DFT results

crystal, space group, system, method, result, observed
Pt₆SnSi₂, P-62m, -, optB88-vdW, density of states within about 0.2 eV of the Fermi level 0.203 states/eV per atom, -
NbTi2Si2Ge, P2/m, +4.5% biaxial strain in the (001) plane, rSCAN, density of states within about 0.2 eV of the Fermi level 0.484 states/eV per atom, -
GaGe₂SbTe₅, P3m1, -, r2SCAN, density of states within about 0.2 eV of the Fermi level 0.248 states/eV per atom, -
hexagonal close-packed nickel, -, -, PBE, density of states within about 0.2 eV of the Fermi level 2.088 states/eV per atom; spin polarisation near the Fermi level -83.39 %; largest spin moment on one atom 0.620 μB, "Ni (Fm-3m): ordered moment = 0.6 μB (for Ni, reduced to saturation at 0 K)"